{"compound": "FeTh2N3", "space_group": "Immm", "method": "DFT (r2SCAN)", "heat of formation [eV per atom]": -1.39}
{"compound": "Ge4SSe2Te", "space_group": "Pm", "method": "DFT (LDA)", "heat of formation [eV per atom]": -0.17}
{"compound": "bridgmanite (magnesium metasilicate)", "space_group": "Pnma", "system": "+1.5% uniaxial strain along [100]", "method": "mBJ", "mh* (harmonic average over directions) [mₑ]": 1.706}
{"compound": "Pb3ZrTi2O9", "space_group": "Pmm2", "system": "-1.5% biaxial strain in the (010) plane", "method": "DFT (PBEsol)", "computed E_gap [eV]": 1.99}
{"compound": "TaHf2C3", "space_group": "C2/m", "system": "C2/m order with 44% unlike pairs", "method": "r²SCAN+rVV10", "density of states N(E) averaged over approximately EF ± 0.4 eV [states/eV per atom]": 0.205}
{"compound": "Ba2ZrTiO6", "space_group": "Pmm2", "method": "MACE-MPA-0+D3(BJ) (machine-learned potential)", "atomic volume [Å³ per atom]": 14.2}
{"compound": "CdSe (cadmium selenide)", "space_group": "P6_3/mmc", "system": "on the lattice of CdS", "experiment": "unstrained CdSe (P63mc): shear modulus 15.3 GPa, Young's modulus 42 GPa", "method": "PET-OMAD-S (machine-learned potential)", "Voigt–Reuss–Hill shear modulus [GPa]": 22.79, "Young's modulus (Voigt–Reuss–Hill average) [GPa]": 64.30, "C11 [GPa]": 140.8, "C12 [GPa]": 102.4, "C13 [GPa]": 108.2, "C33 [GPa]": 170.6}
{"compound": "CSi2", "space_group": "Imma", "method": "GFN1-xTB (tight binding)", "atomic volume [Å³ per atom]": 15.1}
{"compound": "TaLaSn2O6", "space_group": "C2/m", "method": "DFT (PBEsol)", "unit-cell parameter a [angstrom]": 9.855, "b [angstrom]": 5.692, "c-axis lattice parameter [angstrom]": 6.527, "theoretical density [g cm⁻³]": 7.078, "average nearest-neighbor distance [angstrom]": 2.080, "interaxial angle β in the conventional cell [°]": 123.1}
{"compound": "Cs2SiSe4", "space_group": "C2/m", "method": "DFT (PBEsol)", "computed E_gap [eV]": 1.88}
{"compound": "AuPt", "space_group": "P-6m2", "system": "+1.5% biaxial strain in the (0001) plane", "method": "PET-OMAD-S (machine-learned potential)", "minimum optical phonon frequency ω_min at the Γ point (imaginary modes negative) [1/cm]": 40.25}
{"compound": "BiCuO2", "space_group": "P4mm", "system": "at 2 GPa", "method": "DFT (PBE)", "density of states N(E) averaged over approximately EF ± 0.2 eV [states/eV per atom]": 0.195, "Fermi-surface average of vF [10⁵ m/s]": 5.121}
{"compound": "theta-alumina", "system": "-0.8% biaxial strain in the (001) plane", "experiment": "unstrained Al2O3 (C2/m): volume 9.37 Å³/atom (diffraction)", "method": "rigid-ion Morse (force field)", "atomic volume [Å³ per atom]": 8.8}
{"compound": "GaIn2AsSb2", "space_group": "Pmn2_1", "system": "+2.4% uniaxial strain along [100], other dimensions held", "method": "DFT (LDA)", "computed E_gap [eV]": 0.00}
{"compound": "ordered Mg0.25Zn0.75Se", "space_group": "Pm-3m", "method": "SevenNet-l3i5 (machine-learned potential)", "heat of formation [eV per atom]": -0.61}
{"compound": "WTaSi4", "space_group": "Cmmm", "system": "-0.75% uniaxial strain along [001]", "method": "AM05", "density of states N(E) averaged over approximately EF ± 0.2 eV [states/eV per atom]": 0.237}
{"compound": "wurtzite indium arsenide", "space_group": "P6_3mc", "experiment": "InAs (F-43m): Poisson's ratio 0.282 (isotropic average of measured elastic constants), Knoop hardness 3.8 GPa, longitudinal speed of sound 4.35 km/s, transverse speed of sound 2.35 km/s, Debye temperature 248 K", "method": "DFT (PBEsol)", "remark": "doubtful", "C44 [GPa]": 20.95, "Poisson's ratio (Voigt–Reuss–Hill average)": 0.312, "Vickers hardness predicted by an empirical model [GPa]": 3.690, "polycrystalline P-wave velocity [km/s]": 3.989, "speed of sound (shear waves, polycrystal) [km/s]": 2.086, "elastic Debye temperature θD [K]": 228.7}
{"compound": "CuCl", "space_group": "P63mc", "system": "on the lattice of CuBr", "experiment": "unstrained CuCl (F-43m): band gap 3.4 eV", "method": "PBE0", "computed direct gap Eg,dir [eV]": 2.080}
{"compound": "ordered Si0.5Ge0.5O2", "space_group": "I4_1md", "system": "+2% uniaxial strain along [001]", "method": "PET-MAD-S 1.6 (machine-learned potential)", "atomic volume [Å³ per atom]": 8.6}
{"compound": "AlInS3", "space_group": "Cm", "system": "-1% uniaxial strain along [010]", "method": "CHGNet 0.3.0+D3(BJ) (machine-learned potential)", "elastic strain energy [meV atom⁻¹]": 0.423, "uniaxial normal stress (compression negative) [GPa]": -0.637}
{"compound": "Ni9DySi2", "space_group": "I4_1/amd", "method": "DFT (PBE)", "remark": "4f levels left out", "computed gap between occupied and unoccupied bands at the sampled k-points (may overestimate the band gap, reported as 0 below 0.1 eV) [eV]": 0.00}
{"compound": "InNiLi2", "space_group": "F-43m", "system": "+2.4% biaxial strain in the (111) plane, other dimensions held", "method": "DFT (r2SCAN)", "density of states N(E) averaged over approximately EF ± 0.2 eV [states/eV per atom]": 0.457, "Fermi-surface average of vF [10⁵ m/s]": 6.940}
{"compound": "open-framework silicon (Si24)", "space_group": "Cmcm", "experiment": "Si (Fd-3m): volume 20.02 Å³/atom (diffraction)", "method": "DFT (PBE)", "atomic volume [Å³ per atom]": 22.0}
{"compound": "CuPbK2I6", "space_group": "Fm-3m", "method": "DFT (r2SCAN)", "remark": "doubtful", "density of states N(E) averaged over approximately EF ± 0.2 eV [states/eV per atom]": 0.288}
{"compound": "GaAl2Sb2As", "space_group": "P3m1", "method": "PET-OMat-S (machine-learned potential)", "C44 [GPa]": 28.03, "Poisson's ratio (Voigt–Reuss–Hill average)": 0.248, "Vickers hardness predicted by an empirical model [GPa]": 4.730, "polycrystalline P-wave velocity [km/s]": 4.611, "speed of sound (shear waves, polycrystal) [km/s]": 2.670, "elastic Debye temperature θD [K]": 291.1}
{"compound": "Sn2Ag3Au3", "space_group": "Pm", "method": "DFT (PBE)", "theoretical density [g cm⁻³]": 12.24, "average nearest-neighbor distance [angstrom]": 2.931, "unit-cell parameter a [angstrom]": 5.927, "b [angstrom]": 5.019, "c-axis lattice parameter [angstrom]": 6.012, "interaxial angle β in the conventional cell [°]": 119.0}
{"compound": "YAlO3 (yttrium orthoaluminate)", "space_group": "R-3c", "system": "+2.25% biaxial strain in the (0001) plane, other dimensions held", "method": "HSE06@PBE", "computed E_gap [eV]": 6.77}
{"compound": "CrLiNaO4", "space_group": "Cmcm", "system": "+6.75% shear strain between [001] and [100]", "method": "DFT (PBEsol)", "average nearest-neighbor distance [angstrom]": 1.784, "d_min(Li–first shell) [angstrom]": 1.976, "longest Li bond length in the first coordination shell [angstrom]": 2.055}
{"compound": "ordered NbAs0.5P0.5", "space_group": "Cm", "system": "+1% uniaxial strain along [001]", "method": "DFT (PBEsol)", "atomic volume [Å³ per atom]": 16.4}
{"compound": "Fe2PI", "space_group": "P-6m2", "method": "PET-OMat-S (machine-learned potential)", "incompressibility [GPa]": 54}
{"compound": "AgAu", "space_group": "P-6m2", "method": "vdW-DF", "computed E_gap [eV]": 0.00}
{"compound": "SiO2 (silica)", "space_group": "Pna2_1", "system": "+3.6% uniaxial strain along [001]", "experiment": "SiO2 (P3221): optical gap 8.5 eV (the onset of absorption, not the exciton's peak, at 80 K, by optical absorption, on a single crystal)", "method": "hybrid DFT (HSE06)", "computed E_gap [eV]": 7.34}